tetragonal In₂Au₂Sn₃ in I4/mmm by PBEsol => mean atomic volume 23.0 Å³ per atom
orthorhombic YInGaN₃ in Imm2 by PBEsol => mean atomic volume 12.2 Å³ per atom
Ga4AlAsSb4 in Imm2 by r2SCAN => mean atomic volume 27.7 Å³ per atom
orthorhombic SrPb₂Se₃ in Immm by r2SCAN => mean atomic volume 30.1 Å³ per atom
HfB12 in Fm-3m by LDA => mean atomic volume 7.5 Å³ per atom
monoclinic Ni₃Pt₅Si₄ in C2 by r2SCAN => mean atomic volume 14.3 Å³ per atom
monoclinic Ga₂NP in Cm by PBEsol => mean atomic volume 15.3 Å³ per atom
Y4AsP2Sb in P2/m by MACE-MPA-0 (machine-learned potential) => mean atomic volume 25.0 Å³ per atom
tetragonal ZrPt₂Ni in I4/mmm by BEEF-vdW => mean atomic volume 15.9 Å³ per atom
cubic MnCo in Pm3̄m, uniaxial [001] strain of +3% by MACE-MPA-0 (machine-learned potential) => mean atomic volume 12.0 Å³ per atom
LiNbO3-type ZnPbO3 in R3c by HSE06 => mean atomic volume 12.2 Å³ per atom
H-type lanthanum disilicate, uniaxial [010] strain of -1.6% by PBEsol => mean atomic volume 12.8 Å³ per atom; vs observed: unstrained La2Si2O7 (P-1): volume = 13.17 Å³/atom (diffraction)
W5Mo in P4/mmm by EAM (force field) => mean atomic volume 15.9 Å³ per atom
trigonal PbSi₃CGe₃ in P3m1 by GFN1-xTB (tight binding) => mean atomic volume 21.6 Å³ per atom
FeZn6 in Fm-3m, spins ferromagnetic by r2SCAN => mean atomic volume 14.5 Å³ per atom
tetragonal VAl₈ in I4/mmm by r2SCAN (remark: doubtful) => mean atomic volume 15.6 Å³ per atom